Computed values

PBEsol predicts that 27R-SiC (#160) (uniaxially strained by +2% along [0001]) has a cell volume per atom of 10.5 Å^3/atom. When unstrained SiC (27-layer polytype, R3m) is measured, the volume is 10.34 Å³/atom (diffraction).
BEEF-vdW gives monoclinic PbCdSn2Se4 (#10) ((001) in-plane biaxial strain of +1.6%, no out-of-plane cell relaxation) (remark: without LO-TO splitting) an ω_max(Γ) of 140 1/cm.
r2SCAN gives wurtzite GaN (#186) (-2% (10-10) biaxial strain) a cell volume per atom of 11.1 Å^3/atom. In the lab, unstrained GaN (P63mc) shows a volume of 11.52 Å³/atom (diffraction).
vdW-DF3-opt2 gives MgCdHg2Te4 (P-42m) a C33 of 46.48 GPa, a C44 of 16.91 GPa, a Voigt-Reuss-Hill Poisson ratio ν_VRH of 0.356, an isotropic aggregate VP of 2.944 km/s, a polycrystalline transverse sound velocity of 1.392 km/s and a θD from the mean sound velocity of 142.3 K.
PET-OMAD-S (machine-learned potential) gives cubic MgYPdRh (#216) (remark: without LO-TO splitting) an ω_max(Γ) of 253 1/cm.
r2SCAN predicts that CuAu-type CuInS2 has a me* of 0.08 m0. When CuInS2 (I-42d) is measured, the electron mass is 0.16 m_e.
GFN1-xTB (tight binding) predicts that trigonal Ga4P2AsSb (#156) has a lowest q = 0 optical phonon frequency ν_opt (minus sign if imaginary) of 27.88 1/cm.
optB86b-vdW predicts that L12 TiAl3 (#221) (strained +4.5% in shear between [110] and [001]) has a lowest q = 0 optical phonon frequency ν_opt (minus sign if imaginary) of 247.3 1/cm.
HSEsol+SOC gives monoclinic HfNiSi4 (#12) a theoretical band gap of 0.00 eV.
PET-OMAD-S (machine-learned potential) predicts that Zn2CdHgS3Se (Pm) (+2.4% biaxial strain in the (001) plane, other dimensions held) has a lowest q = 0 optical phonon frequency ν_opt (minus sign if imaginary) of 31.91 1/cm.
PET-OMat-S (machine-learned potential) gives tetragonal TbRu2B2 (#139) a cell volume per atom of 14.9 Å^3/atom.
PBEsol gives ZrNi2P2 (I4/mmm) (-0.5% biaxial strain in the (100) plane) an electronic DOS in a window of about ±0.2 eV centered on the Fermi energy of 0.362 states/eV per atom, a strain energy of 0.652 meV atom⁻¹ and an avg. in-plane stress (+ = tension) of -1.798 GPa.
DD-r2SCANH predicts that R-Nb2O5 (uniaxially strained by -1% along [010]) has a theoretical band gap of 4.51 eV. When unstrained Nb2O5 (U3O8 type) is measured, the band gap is 3.3 eV.
PBEsol+D3 gives beta-cristobalite SiO2 (#122) (+3% axial strain along [100] at fixed cross-section) a theoretical Eg^dir of 5.688 eV. In the lab, unstrained SiO2 (P42/mnm) shows an optical gap of 8.75 eV (single crystal, 290 K, optical absorption threshold).
TASK gives triclinic Hg2InAlI4 (#1) a theoretical Eg^dir of 2.851 eV.
HSE06+D3(BJ) gives HfSn3S4Se4 (P3m1) a cell volume per atom of 23.2 Å^3/atom.